Computed values

| crystal | space group | system | functional | remark | result | observed |
|---|---|---|---|---|---|---|
| NbPtSe$_{4}$Sn$_{2}$Te$_{4}$ | No. 10 | - | SCAN+rVV10 | doubtful: the cell and its end members may not have kept one structure | mixing energy relative to NbSn$_{2}$PtTe$_{8}$ and NbSn$_{2}$PtSe$_{8}$ in the P2/m structure 6.143 meV atom⁻¹ | - |
| S$_{5}$Se$_{3}$Sn$_{3}$Ti | No. 1 | - | rVV10 | - | density of states N(E) averaged over approximately E$_{F}$ ± 0.4 eV 0.321 states/eV per atom | - |
| Ca$_{2}$Pd$_{9}$Sb$_{4}$ | No. 164 | - | PET-MAD-S 1.6 (machine-learned potential) | - | stiffness matrix element C44 17.56 GPa; ν$_{VRH}$ 0.430 | - |
| InAl2C | P63/mmc | (10-10) surface, 8.1 Å film | HSE06 | doubtful: it includes the strain energy of another functional's geometry | γ$_{surf}$ 1.02 J/m² | - |
| Mg2MnO3 | Immm | Al substituting for Mn, 1 in 6 | r2SCAN+rVV10 | doubtful: the moment doesn't fit the electron count, so bands are partly filled on this k-mesh | net μ$_{spin}$ per cell 4.17 Bohr magnetons; highest spin magnetic moment among all atomic sites 4.283 Bohr magnetons | - |
| ordered SnS$_{1.2}$Se$_{0.8}$ | No. 8 | phosphorus-on-selenium substitution (site 3 of 4), 1/8 substitution | DD-r2SCANH | doubtful | computed largest gap near E$_{F}$ 0.641 eV; net μ$_{spin}$ per cell 0.500 Bohr magnetons; highest spin magnetic moment among all atomic sites 0.233 Bohr magnetons | undoped SnS1.2Se0.8 (alloy, P-3m1): band gap 1.71 eV (300 K, piezoreflectance) |
| AgCu$_{2}$Sc$_{4}$Zn | No. 166 | platinum-on-copper substitution, 1/8 substitution | r²SCAN | - | ΔE$_{sub}$ -2.36 eV | - |
| Zr3TaSe7Te | Cm | - | rev-vdW-DF2 | - | density of states N(E) averaged over approximately E$_{F}$ ± 0.4 eV 0.342 states/eV per atom | - |
| thallium astatide(001) slab | No. 225 | film thickness 10.5 Å | HISS | doubtful: it includes the strain energy of another functional's geometry | γ$_{surf}$ 0.08 J/m² | - |
| B$_{4}$LaRu$_{4}$ | No. 86 | calcium-on-lanthanum substitution, 1/4 substitution | vdW-DF2 | - | density of states N(E) averaged over approximately E$_{F}$ ± 0.4 eV 0.587 states/eV per atom | - |
| Bi$_{3}$SbTe$_{2}$(010) slab | No. 15 | film thickness 20.9 Å | BEEF-vdW | - | E$_{vac}$ − E$_{F}$ 4.14 eV | - |
| AgH3NBr | P21/m | (010) surface, 11.8 Å film | HISS | - | ionization energy 6.40 eV | - |